Within BEEF-vdW, LuAgSn [P31m] is found to have a DOS within ~0.4 eV of E_F of 0.199 states/eV per atom.
As measured, Bi2Fe4O9 (Pbam) has a band gap of 2.1 eV (approximate value) and an ordered moment of 3.73 μB (single crystal, for Fe, 15 K, single-crystal neutron diffraction). Within HISS, mullite-type Bi2Fe4O9 (remark: not the ground state) is found to have a computed maximum gap around the Fermi energy of 3.836 eV, a computed occupied-unoccupied gap of 3.836 eV and a maximum site-projected spin moment of 4.241 μ_B.
an YScAg4(101) slab [P4/mmm] (10.0 Å film) was studied in optB86b-vdW, where its DOS within ~0.2 eV of E_F equals 0.577 states/eV per atom.
Neutral V_Al (site 3 of 3) in Ti7CuAl6 [P2/m] (28-atom cell) was studied in DFT-PBEsol, where its DOS within ~0.4 eV of E_F equals 0.977 states/eV per atom.